- hexagonal GdCuO2 (No. 194): DFT-r2SCAN (remark: doubtful) m_e* 0.71 m0
- triclinic KSeO4 (No. 2): vdW-DF2 m_e* 1.15 m0
- α-BaCu2Se2, +1.5% biaxial strain in the (001) plane: DFT-PBEsol m_e* 0.14 m0
- triclinic C6H12O6Re2S2 (No. 2): DFT (LDA) (remark: doubtful) m_e* 4.65 m0
- tetragonal SrPbZn2Cl8 (No. 82): TASK (remark: doubtful) m_e* 1.11 m0
- C18H4I4N4S4 (P-1): DFT (LDA) (remark: doubtful) m_e* 1.58 m0
- monoclinic C8H8N2O2 (No. 15): PBEsol+D3(BJ) m_e* 2.34 m0
- Cd2HfTiO6 (R3): mBJ (remark: doubtful) m_e* 5.66 m0
- CaC2N2S2 (C2/c): DFT-HSE06 (remark: doubtful) m_e* 1.25 m0
- wurtzite ZnS (No. 186): AM05 m_e* 0.18 m0; vs measured: electron mass = 0.28 m_e (experimental value quoted from Madelung's 1992 compilation)
- AsNS2Cl6 (Immm), on the lattice of SbNS2Cl6: HSE06+D3 m_e* 0.84 m0
- triclinic CdAuF5 (No. 2), on the lattice of CaAuF5: MVS m_e* 2.56 m0